DFT results

When aluminum nitride (P63/mmc) (atoms initially in the NiAs-type arrangement) is calculated with GW (G0W0 from PBE), the calculated Eg (direct) is 6.232 eV. When AlN (F-43m) is measured, the smallest direct gap is 5.93 eV (film, spectroscopic ellipsometry). When TiZrSr2O6 (Pmm2) is calculated with PBE0+D3(BJ), the calculated Eg (direct) is 5.288 eV. We ran PBE+D3(BJ) on BiSbTe3 (R3m) (+1.5% uniaxial strain along [11-20]) (remark: doubtful: the gap is so narrow that the bands may be crossed or inverted) and found that its calculated Eg (direct) is 0.049 eV. We ran PBE0@PBE on ZrPbO2Se (P4mm) (ε_biax = +2% in the (100) plane, all other strains zero) and found that its calculated Eg (direct) is 3.826 eV. When CdPbSSe (P3m1) (-1% axial strain in the [11-20] direction) is calculated with PBEsol, the calculated Eg (direct) is 0.788 eV. When ScPb2NbO6 (Pmm2) (-1.5% biaxial strain in the (010) plane) is calculated with B3LYP, the calculated Eg (direct) is 3.949 eV. In the lab, unstrained ScPb2NbO6 (alloy, Pm-3m) shows a band gap of 3.2 eV (optical absorption edge). When GaScO3 (R3c) is calculated with revPBE, the calculated Eg (direct) is 3.645 eV. We ran PBEsol on ordered Sc0.75Al0.25N (C2/m) and found that its calculated Eg (direct) is 1.302 eV. We ran PBEsol on zirconium germanate (P21/m) (at 6 GPa) (remark: doubtful: it relaxed to a cell whose proportions differ from the given one's by over 8%) and found that its calculated Eg (direct) is 3.618 eV. When ordered InSe0.5S0.5 (P-6m2) (under biaxial strain of +3% in the (0001) plane) is calculated with HSE06, the calculated Eg (direct) is 0.784 eV. When Mo3WS8 (Imm2) (+1.5% biaxial strain in the (010) plane) is calculated with HSEsol, the calculated Eg (direct) is 1.943 eV. We ran r²SCANh on ZrHfS2Se2 (P3m1) (under biaxial strain of +1.2% in the (0001) plane) and found that its calculated Eg (direct) is 1.939 eV. We ran HSE06@PBE on zinc sulfate (I-4) and found that its calculated Eg (direct) is 7.137 eV. We ran PBEsol on 4H-GeC (P63mc) and found that its calculated Eg (direct) is 3.127 eV. We ran HSE06@PBE on ZrP2S6 (Fdd2) (under biaxial strain of -2.4% in the (100) plane) and found that its calculated Eg (direct) is 3.301 eV. When AlInMgO4 (R3m) (+0.5% axial strain in the [0001] direction) is calculated with WC, the calculated Eg (direct) is 2.731 eV. When GaAuK2Cl6 (Fm-3m) is calculated with HSE03, the calculated Eg (direct) is 0.191 eV. When ordered Hf0.5Ti0.5O2 (P4/nbm) (initial Pban structure) is calculated with r²SCAN0, the calculated Eg (direct) is 5.875 eV. We ran GW (G0W0 from PBE) on rock salt calcium sulfide and found that its calculated Eg (direct) is 5.030 eV. When CaS (Fm-3m) is measured, the smallest direct gap is 5.34 eV. When RbAgI2 (P-3m1) is calculated with HSE06, the calculated Eg (direct) is 3.499 eV. When SnCsClI2 (Pmmm) (under biaxial strain of -0.5% in the (001) plane) is calculated with optB88-vdW, the calculated Eg (direct) is 1.783 eV. When WMoO6 (P4212) is calculated with PBEsol, the calculated Eg (direct) is 0.458 eV. We ran B3PW91 on Ge3SSeTe (P3m1) and found that its calculated Eg (direct) is 1.470 eV. We ran HSE06 on tetragonal strontium zirconate (I4/mcm) and found that its calculated Eg (direct) is 5.227 eV.